DFT results

In the lab, FeB (Pnma) shows a saturation moment per atom of 0.549 μB (powder, magnetometry). At the rVV10+SOC level, FeB [Cmcm] shows a net magnetization of 0.7 μB per atom.

At the PET-OMat-S (machine-learned potential) level, Cu₂In₂S₃Te [C2, No. 5] shows a ΔE_f of -0.4 eV per atom.

According to BEEF-vdW, SrPtSeO₆ [P312, No. 149] (remark: doubtful) has an electron band mass of 1.01 m₀.

According to r²SCAN, CaMgTl₂BrCl₅ [P1, No. 1] has a G_H of 13.26 GPa, a VRH Young's modulus of 34.97 GPa, a frequency of the highest optical mode at Γ in the computed cell of 280.9 cm⁻¹, an alloy formation enthalpy from the R3̄ parent compounds CaMgTl₂Cl₆ and CaMgTl₂Br₆ of -3.122 meV atom⁻¹, an isotropic Poisson ratio (VRH) of 0.319 and an aggregate compressional wave velocity V_P of 3.365 km/s.